Ti3MnFe2 (P4/mmm), at 2 GPa
functional: DFT-PBEsol
volume: 12.4 Å³/atom

Al1 In2 P1 Sb2 (P3m1)
functional: PET-OMat-S (machine-learned potential)
volume: 30.9 Å³/atom

S4 Se2 Sn2 Zr1 (P3m1)
functional: MACE-MPA-0+D3(BJ) (machine-learned potential)
volume: 22.9 Å³/atom

monoclinic HfMo2O8 (C2/c), -2% biaxial strain in the (001) plane
functional: DFT-PBEsol
volume: 12.5 Å³/atom

ordered Rb0.5Li0.5Br (Immm), at 6 GPa
functional: WC
volume: 24.8 Å³/atom
lab value: Rb0.5Li0.5Br (Cmcm) at ambient pressure: volume = 31.56 Å³/atom (diffraction)

As3 Ga1 In3 Sb1 (Pm), -0.75% uniaxial strain along [001]
functional: hybrid DFT (HSE06)
volume: 28.6 Å³/atom

Ag1 O4 S1 (P-1), -3% biaxial strain in the (010) plane
functional: PET-OMAD-S (machine-learned potential)
volume: 13.5 Å³/atom

Nb2Pd3 (Immm), -3% uniaxial strain along [010]
functional: DFT-PBEsol
volume: 15.4 Å³/atom

L12 Ni3Sn, -0.8% uniaxial strain along [001]
functional: r2SCAN+SOC
volume: 12.5 Å³/atom
lab value: unstrained Ni3Sn (Pm-3m): volume = 13.03 Å³/atom (diffraction)

MgCd3Zn2Se6 (magnesium cadmium zinc selenide) (P3m1), +0.8% biaxial strain in the (11-20) plane
functional: hybrid DFT (HSE06)
volume: 26.8 Å³/atom

HfV2C2 (hafnium vanadium carbide) (R-3m)
functional: PET-MAD-S 1.6 (machine-learned potential)
volume: 11.5 Å³/atom

As1 Cd1 N1 Th1 (R-3m), -0.75% uniaxial strain along [11-20]
functional: revPBE0+SOC
volume: 21.0 Å³/atom

Br1 Cd3 I2 P1 (Pm)
functional: DFT-PBEsol
volume: 34.3 Å³/atom

intermetallic MgRuGa (Pmmm), +0.8% biaxial strain in the (100) plane
functional: SG4
volume: 18.1 Å³/atom

C1 La1 N2 O2 Y1 (P3m1)
functional: DFT (LDA)
volume: 14.6 Å³/atom

In5GaN6 (indium gallium nitride) (C222)
functional: DFT-PBEsol
volume: 14.7 Å³/atom

beta-SrCN2 (R-3m)
functional: PET-OMAD-S (machine-learned potential)
volume: 16.8 Å³/atom
lab value: volume = 17.12 Å³/atom (293 K, diffraction)

intermetallic MgAg3 (P6_3/mmc)
functional: PET-OMAD-S (machine-learned potential)
volume: 17.0 Å³/atom
lab value: MgAg3 (Pm-3m): volume = 17.34 Å³/atom (diffraction)

intermetallic CoAl2 (I4/mmm)
functional: optPBE-vdW
volume: 13.0 Å³/atom

Bi1 P1 Sb2 Se4 Te2 (Cm)
functional: r2SCAN+D3(BJ)
volume: 28.9 Å³/atom

Pb3 S1 Te2 (P-3m1)
functional: DFT-PBEsol
volume: 30.6 Å³/atom

ordered TiIn0.5Ga0.5 (P4/mmm)
functional: LAK
volume: 18.1 Å³/atom

Sn2Hg2ZnS5 (I-4m2)
functional: MACE-MPA-0 (machine-learned potential)
volume: 27.7 Å³/atom

zinc-blende SiGe (F-43m), at 6 GPa
functional: PET-OMAD-S (machine-learned potential)
volume: 19.8 Å³/atom